{"formula": "Na2Be4(B2O5)(BO3)2", "sg": "P1", "xc": "revPBE+D3", "unit cell dimension a [Å]": 8.896, "length of lattice vector b [Å]": 12.674, "length of lattice vector c [Å]": 15.327, "unit cell angle ∠(b, c) [degrees]": 89.95, "lattice parameter β [degrees]": 90.00, "angle between the a and b axes [degrees]": 69.32}
{"formula": "iseite (Mn₂Mo₃O₈)", "xc": "r²SCAN+D4", "unit cell dimension a [Å]": 5.771, "length of lattice vector c [Å]": 10.187, "experimental value": "a = 5.798, c = 10.271 Å (single crystal, 300 K, single-crystal X-ray diffraction)"}